DFT results

rhombohedral germanium monotelluride | PBEsol | lowest zone-center optical phonon frequency (negative if imaginary): 77.69 cm⁻¹ | lattice thermal conductivity at 300 K, averaged over x, y and z: 4.185 W m⁻¹ K⁻¹ | phonon thermal conductivity perpendicular to the c-axis at 300 K: 4.494 W m⁻¹ K⁻¹ | κ_L,c(300 K): 3.567 W m⁻¹ K⁻¹ | mean phonon thermal conductivity κ_ph at 300 K, excluding phonon-isotope scattering: 4.276 W m⁻¹ K⁻¹; vs experiment: thermal conductivity = 2.04 W/(m K) (lattice part), thermal conductivity = 5.9 W/(m K)
zinc-blende magnesium selenide (F-43m, No. 216) | PBE+D3(BJ) | volume per atom: 26.5 Å^3/atom
BeZnS2 (P-4m2, No. 115) | PBEsol | ΔH_f: -0.93 eV per atom
face-centered cubic elemental silver | r2SCAN | isotropically averaged Drude plasma energy: 9.343 eV | directionally averaged resistivity–mean free path product: 8.483 10⁻¹⁶ Ω m² | Hill-averaged Poisson ratio: 0.368 | polycrystalline longitudinal elastic wave velocity v_l: 3.726 km s⁻¹ | shear sound speed (polycrystalline): 1.702 km s⁻¹ | Debye temperature Θ_D from the average sound velocity: 221.0 K; vs experiment: plasma energy = 8.81 eV, Poisson's ratio = 0.38 (fcc), longitudinal speed of sound = 3.64 km/s (fcc, 293 K), transverse speed of sound = 1.66 km/s (polycrystal), Debye temperature = 227.3 K (compiled low-temperature limit)
ZrO2 (P42/nmc), +3% uniaxial strain along [110] | LDA | volume per atom: 11.1 Å^3/atom; vs experiment: unstrained ZrO2 (P42/nmc): volume = 11.16 Å³/atom (diffraction)
Al3P2N (P3m1, No. 156) | PET-OMat-S (machine-learned potential) | second-order elastic constant C44: 42.67 GPa | Hill-averaged Poisson ratio: 0.295 | empirical Vickers hardness estimate: 6.811 GPa | polycrystalline longitudinal elastic wave velocity v_l: 7.841 km s⁻¹ | shear sound speed (polycrystalline): 4.226 km s⁻¹ | Debye temperature Θ_D from the average sound velocity: 544.2 K
rock-salt NaBr (Fm-3m), at 4 GPa | r2SCAN | harmonic mean of the directional hole effective masses: 0.880 m0
rock-salt strontium telluride, at a pressure of 4 GPa | PBE+D3 | calculated direct band gap: 2.252 eV; vs experiment: SrTe (Fm-3m) at ambient pressure: smallest direct gap = 3.6 eV (optical spectroscopy)